Computed values

We ran r²SCAN+D3(BJ) on potassium tetrafluorocuprate(II) (P2₁/c) and found that its net magnetic moment μ is 0.1 μB per atom.

We ran rigid-ion Morse (force field) on Ba₂SrTi₃O₉ (P3̄m1) and found that its compression modulus is 164 GPa.

We ran PBEsol on ZrSi2O6 (C222) (-1% uniaxial strain along [010]) and found that its distance from Zr to its farthest first-shell neighbor is 1.946 angstrom and its mean strain normal to the load axis is 0.349 %.

We ran PBE+D3(BJ) on ScNbSe₂Te₂ (P6̄m2) and found that its E_form is -0.8 eV atom⁻¹.

We ran r2SCAN on CoCuIn₂ (P4/mmm) (remark: not the ground state) and found that its electronic density of states near the Fermi level (within about 0.2 eV) is 0.343 states/eV per atom, its mean Fermi speed is 6.473 10⁵ m/s, its spin polarization near EF is -27.69 % and its maximum local spin moment is 0.947 μ_B.

When NbWTi₂O₈ (Cm) is calculated with LDA, the volume is 12 Å3/atom.

When ordered ZnS₀.₂Te₀.₈ (I4/mmm) is calculated with vdW-DF-C09 (remark: doubtful: it relaxed to a cell whose proportions differ from the given one's by over 8%), the E_form is -0.2 eV atom⁻¹.

When normal spinel magnesium thioindate is calculated with PBE (remark: doubtful), the reciprocal of the direction-averaged inverse hole effective mass is 0.762 m0.

We ran PET-OMAD-S (machine-learned potential) on CSi3 (P3m1) (+0.5% uniaxial strain along [0001]) (remark: without LO-TO splitting) and found that its ω_max(Γ) is 690 cm⁻¹.

When B27 iron monoboride ((100) biaxial strain, ε∥ = +2.4%, ε⊥ = 0) is calculated with PBE, the electronic density of states near the Fermi level (within about 0.2 eV) is 0.877 states/eV per atom, the spin polarization near EF is -64.90 %, the maximum local spin moment is 1.283 μ_B and the average in-plane stress (σxx + σyy)/2 (tensile > 0) is 14.40 GPa. Experiment gives unstrained FeB (Pnma) an ordered moment of 1.1 μB (for Fe, 4 K, magnetisation).

When ordered AlAs₀.₅Sb₀.₅ (P3m1) is calculated with LDA, the wavenumber of the lowest-lying optical phonon at the Brillouin zone centre (negative if imaginary) is 56.46 cm⁻¹.

We ran LDA on ZnMn₂Se₄ (Fd3̄m) and found that its electronic density of states near the Fermi level (within about 0.4 eV) is 0.579 states/eV per atom, its spin polarization near EF is 21.17 % and its maximum local spin moment is 3.476 μ_B.

We ran PBE on zinc pyroarsenate (C2/m) ((010) biaxial strain, ε∥ = +2.4%, ε⊥ = 0) and found that its ⟨dNN⟩ is 1.788 angstrom, its minimum first-shell coordination distance d_min of As is 1.717 angstrom and its distance from As to its farthest first-shell neighbor is 1.756 angstrom.

When D03 TaW₃ is calculated with revPBE, the E_form is -0.1 eV atom⁻¹.

When FeCoSi₄ (R3̄m) (P = 15 GPa) is calculated with PBEsol, the electronic density of states near the Fermi level (within about 0.2 eV) is 0.539 states/eV per atom.

When ZnTe (F-43m) is calculated with bond-order (force field), the volume is 27 Å3/atom. When it is measured, the volume is 28.22 Å³/atom (diffraction).